Computed values

With PBE, we obtain for a HfZrCN(110) slab (P4/mmm) (6.9 Å thick layer) an average nearest-neighbor distance of 2.252 angstrom, a geometric slab thickness excluding atomic radii of 4.788 angstrom and a closest atom–atom distance of 2.181 angstrom. With PBEsol, we obtain for a cuprite dicopper oxide(111) slab (9.8 Å thick layer) a surface energy per unit area of 0.91 J/m2. With PBEsol, we obtain for a BaZn2Sn2(100) slab (P4/nmm) (9.5 Å thick layer) an E_vac − E_F of 3.61 eV. With r2SCAN, we obtain for silver indium ditelluride (Fdd2) a V/N of 34.1 Å³ per atom. Experiment gives AgInTe2 (I-42d) a volume of 33.02 Å³/atom (diffraction). With PBE+D3(BJ), we obtain for an isolated sheet of indium(II) sulfide (C2/m) (2L) a calculated band gap of 1.96 eV. Experimentally, bulk InS (β, orthorhombic, Pnnm) has a band gap of 2.07 eV (indirect). Calculations on the point defect V(Si)^{×} in beta-trisilicon tetranitride (in the nitrogen-rich limit, using a cell of 28 atoms) with PBE yield an E_f of 8.73 eV. Calculations on TiV2H4 (I41/a) with r2SCAN yield a calculated band gap of 0.00 eV. With PBEsol, we obtain for a Mg2SSe(11-20) slab (R-3m) (5.6 Å thick layer) a conduction band minimum below the vacuum level of 4.23 eV. With LDA, we obtain for a sheet of δ-GaSe (P63mc) (3 layers) a VBM depth below vacuum of 5.54 eV. Measurements on GaSe (P-6m2) find an ionisation energy of 5.4 eV (ultraviolet photoemission in ultrahigh vacuum). With PBE, we obtain for LaLuAl2O6 (I-42m) (remark: doubtful: the cell and its end members may not have kept one structure) an E_mix (ref. LaAlO3 and LuAlO3, both I4/mcm) of 9.643 meV per atom. Calculations on the point defect V(Si)^{×} (site 1 of 3) in Ge4Si3C (P3m1) (32-atom cell, μ_i = μ_i(pure element)) with optB86b-vdW (remark: doubtful: it includes the strain energy of another functional's geometry) yield an E_f of 1.74 eV. With r2SCAN, we obtain for NiFe (P-6m2) (remark: doubtful: it includes the strain energy of another functional's geometry) a ΔH_f of 0.03 eV/atom. Calculations on an isolated sheet of molybdenum(IV) selenide (P21/m) (3L) with r2SCAN+D3(BJ) yield an energy of cleavage of 0.43 J/m2. With LDA, we obtain for the (11-20) surface of AlCu (R-3m) (4.2 Å film) a density of states within about 0.2 eV of the Fermi energy of 0.591 states/eV per atom. With PBE+D3(BJ), we obtain for a (10-10) thin film of aluminium arsenide (around 14 angstroms thick, outermost arsenic swapped out for antimony) a VBM depth below vacuum of 4.43 eV. Calculations on the point defect Sn(P) (site 1 of 2) in silver manganese phosphate (P-1) (1/4 substitution) with r2SCAN yield a total magnetic moment per cell of 19 Bohr magnetons and a maximum atom-resolved spin moment of 4.563 Bohr magnetons. With r2SCAN, we obtain for a NiAgCu2(100) slab (I-4m2) (5.5 Å thick layer) a density of states within about 0.2 eV of the Fermi energy of 0.624 states/eV per atom. With HSE03, we obtain for half-Heusler ZrCoBi a calculated smallest valence-to-conduction band gap at the same k-point of 2.227 eV. Calculations on an isolated sheet of TiPtSe3Te with r2SCAN (remark: doubtful) yield a density of states within about 0.4 eV of the Fermi energy of 0.190 states/eV per atom. Calculations on a sheet of NiPtO4 (P2/m) (1 layer) with PBE yield a VBM depth below vacuum of 7.38 eV. With r2SCAN+rVV10, we obtain for the point defect V(Si)^{×} (site 2 of 2) in GeSi5N8 (I-4) (28-atom cell, μ_i = μ_i(pure element)) (remark: doubtful: it includes the strain energy of another functional's geometry) an E_f of 10.36 eV. Calculations on the point defect Mo(Nb) in TaNbCo4 (F-43m) (1/4 substitution) with PBEsol (remark: doubtful) yield a total magnetic moment per cell of 2.127 Bohr magnetons and a maximum atom-resolved spin moment of 0.150 Bohr magnetons. With r2SCAN+rVV10, we obtain for CsCl-type BeNi a calculated band gap of 0.00 eV. Calculations on a sheet of AgAlCl4 (C2/m) (2 layers) with PBE+D3 yield an effective mass of electrons of 0.40 m_0. With HSEsol, we obtain for LiZnPTe3Se (P1) (remark: doubtful: it includes the strain energy of another functional's geometry) an E_mix (ref. LiZnPTe4 and LiZnPSe4, both I-4) of 9.512 meV per atom. Calculations on Nb5CN4 (I4/m) with PBEsol yield an a-axis length of 6.977 angstrom, a lattice constant c of 4.368 angstrom, a D_calc of 8.318 g/cc, an average nearest-neighbor distance of 2.164 angstrom and a closest atom–atom distance of 2.148 angstrom. Calculations on antifluorite disodium selenide (Fm-3m) with r2SCAN yield a calculated band gap of 2.70 eV. With PBE, we obtain for a rhombohedral elemental antimony(0001) slab (R-3m) (3.7 Å thick layer) a VBM depth below vacuum of 5.09 eV. With HSE06+D3(BJ), we obtain for an isolated sheet of arsenic(III) selenide (R-3m) (3L) a conduction band minimum below the vacuum level of 4.56 eV. Calculations on LaY2TaO7 (Cmcm) with PBEsol yield a V/N of 13.4 Å³ per atom. Calculations on Li2ZrSiO5 (P4/nmm) with PBEsol yield a D_calc of 3.607 g/cc, an average nearest-neighbor distance of 1.807 angstrom, an a-axis length of 6.766 angstrom, a lattice constant c of 4.288 angstrom and an average distance from Zr to the nearest atom of 1.926 angstrom. With r2SCAN, we obtain for the (11-20) surface of AlBN2 (P3m1) (10.0 Å film) a VBM depth below vacuum of 5.18 eV.